First-principles data

compound	space group	measured	method	remark	maximum zone-center phonon frequency (no LO-TO splitting) [cm-1]
KLiZnO2	C2/m	-	r2SCAN meta-GGA	without LO-TO splitting	603
C15 TiCo2	Fd-3m	-	r2SCAN meta-GGA	without LO-TO splitting	372
Ag8SF6	R-3, #148	-	r2SCAN meta-GGA	without LO-TO splitting	353
K3Cu3As2	R-3m	-	r2SCAN meta-GGA	without LO-TO splitting	292
Rb4Al2S5	Pna21, #33	-	r2SCAN+rVV10	without LO-TO splitting	510
LiPrO2	P21/c, #14	-	r2SCAN meta-GGA	without LO-TO splitting	580
CaSbF5	Cc	-	r2SCAN meta-GGA	without LO-TO splitting	540
ScPd	Pm-3m, #221	-	r2SCAN meta-GGA	without LO-TO splitting	161
Al2O3	Pbca	Al2O3 (corundum, R-3c): highest zone-centre phonon 751 cm⁻¹ (ceramic, Raman backscattering)	r2SCAN meta-GGA	without LO-TO splitting	859
Zn2OS	I-42d	-	r2SCAN meta-GGA	without LO-TO splitting	476
GaAl2VO6	R3, #146	-	r2SCAN+U	without LO-TO splitting	725
strontium selenite (SrSeO3)	Pnma, #62	-	r2SCAN meta-GGA	without LO-TO splitting	817
GaSbTe3	P21/m, #11	-	r2SCAN+rVV10	without LO-TO splitting	232
BaCuAs	P-6m2	-	r2SCAN+rVV10	without LO-TO splitting	186
Ni6Si2B	P-62m, #189	-	r2SCAN meta-GGA	has imaginary modes; without LO-TO splitting	582
SrCo4O8	C2/m, #12	-	r2SCAN+U	without LO-TO splitting	626